Calculated properties

At the HSE06 hybrid DFT level, RuBiSb (P21/c) (remark: doubtful) shows a calculated minimum direct energy gap of 0.630 eV.
According to HSE06 hybrid DFT, a (001)-oriented Tl2HgBr4 surface (C2/m, #12) (d_slab = 22.2 Å) has a calculated minimum direct energy gap of 3.050 eV.
At the HSEsol level, a (010)-oriented Mg2AgInS4 surface (Cm, #8) (d_slab = 10.1 Å) shows a calculated minimum direct energy gap of 2.244 eV.
According to PBE0@PBE, zinc-blende AlAs (F-43m) has a calculated minimum direct energy gap of 3.459 eV. In the lab, it shows a smallest direct gap of 3.02 eV (zincblende, 300 K, earlier measurement quoted from literature).
According to HSE06 hybrid DFT, a (010)-oriented CsVO3 surface (Pbcm, #57) (d_slab = 18.2 Å) has a calculated minimum direct energy gap of 4.512 eV.
According to HSE06 hybrid DFT, Cs4RbCuSb2 (R-3m, #166) has a calculated minimum direct energy gap of 1.575 eV.
At the HSE06 hybrid DFT level, the (10-10) surface of CsMgI3 (P63/mmc) (7.0 Å film) shows a calculated minimum direct energy gap of 4.554 eV. Measurements on bulk CsMgI3 (CsNiCl3 type, P63/mmc) find a band gap of 4.8 eV (approximate value).
At the HISS level, ZrTeHI (R3m, #160) shows a calculated minimum direct energy gap of 2.627 eV and a hole effective mass (harmonic mean over directions) of 0.578 mₑ.
At the HSE12 level, a (11-20)-oriented Na4AgI5 surface (R-3m, #166) (d_slab = 6.7 Å) shows a calculated minimum direct energy gap of 3.639 eV.
According to HSEsol, a (001)-oriented alpha-NaSbS2 surface (d_slab = 11.3 Å) has a calculated minimum direct energy gap of 1.393 eV. In the lab, NaSbS2 (alloy, Fm-3m) shows a smallest direct gap of 2.0 eV (film, optical absorption).
According to LAK, the (110) surface of BeSiSb2 (I-42d) (10.2 Å film) has a calculated minimum direct energy gap of 0.837 eV.
At the DFT (PBEsol) level, a (110)-oriented ordered Mg0.5Zn0.5S surface (I-42d, #122) (d_slab = 5.9 Å) shows a calculated minimum direct energy gap of 2.823 eV.
According to HSE06 hybrid DFT, a (010)-oriented CsCl2 surface (C2/m, #12) (d_slab = 11.8 Å) has a calculated minimum direct energy gap of 2.608 eV.
According to DFT (PBEsol), the (11-20) surface of Mg2CdZn2Se5 (R3m) (8.2 Å film) has a calculated minimum direct energy gap of 1.972 eV.
According to r2SCAN meta-GGA, SnS (P212121, #19) has a calculated minimum direct energy gap of 1.478 eV. Measurements on SnS (orthorhombic alpha, Pnma) find a smallest direct gap of 1.5 eV.
According to HISS, a (001)-oriented ScAsSe surface (Pnma, #62) (d_slab = 18.1 Å) has a calculated minimum direct energy gap of 1.185 eV.
At the HSE06 hybrid DFT level, a (100)-oriented ordered Ga0.4Al0.6P surface (C2, #5) (d_slab = 8.6 Å) shows a calculated minimum direct energy gap of 1.498 eV.
According to HSE06@PBE, ZrSe2 (Pca21) has a calculated minimum direct energy gap of 1.833 eV. When ZrSe2 (P-3m1) is measured, the smallest direct gap is 1.61 eV.
At the HSE06+D3 level, a 2D sheet of YAsS4 (P-1, #2) (layer count 2) shows a calculated minimum direct energy gap of 2.722 eV.
According to HSE06 hybrid DFT, a (110) slab of Cs2RbScF6 (around 13 Å in thickness, indices relative to the ordered structure's axes) has a calculated minimum direct energy gap of 7.370 eV.
At the HSEsol level, KNO2 (P21/c, #14) shows a calculated minimum direct energy gap of 4.682 eV.
According to DFT-LDA, MgHgSe2 (Pna21) has a calculated minimum direct energy gap of 0.668 eV.
At the HSE06 hybrid DFT level, FrRb2Br3 (P-3m1, #164) shows a calculated minimum direct energy gap of 5.166 eV.
At the HISS+SOC level, the (100) surface of In2TeS4 (I4/m) (7.3 Å film) shows a calculated minimum direct energy gap of 3.142 eV.
According to HSEsol, Sr2MgSb2 (Cmc21) has a calculated minimum direct energy gap of 1.619 eV.
According to HSE12s, a (10-10)-oriented ordered Sn0.5Ge0.5 surface (P63mc, #186) (15.0 Å film with H-terminated surfaces) has a calculated minimum direct energy gap of 0.827 eV.
At the HSE06 hybrid DFT level, the (001) surface of PdPS (P213) (11.6 Å film) shows a calculated minimum direct energy gap of 0.457 eV. As measured, bulk PdPS (Pbcn) has a band gap of 1.45 eV.
At the DFT (PBEsol) level, the (11-20) surface of In2Al2N3P (P3m1) (8.5 Å film) shows a calculated minimum direct energy gap of 0.413 eV.
According to HISS, the (110) surface of Rb3BAs2 (C2/c) (6.5 Å film) has a calculated minimum direct energy gap of 1.799 eV.
At the HSEsol level, CaSiN2 (I-42d, #122) shows a calculated minimum direct energy gap of 5.481 eV and a hole effective mass (harmonic mean over directions) of 1.209 mₑ. In experiments on CaSiN2 (Pbca), the optical gap is 4.5 eV (at an unstated temperature, by diffuse reflectance).
According to HISS+SOC, a (11-20)-oriented LaAlWO6 surface (P312, #149) (d_slab = 7.6 Å) has a calculated minimum direct energy gap of 4.995 eV.
According to N12-SX, Mg3WO6 (P21/c, #14) has a calculated minimum direct energy gap of 5.035 eV.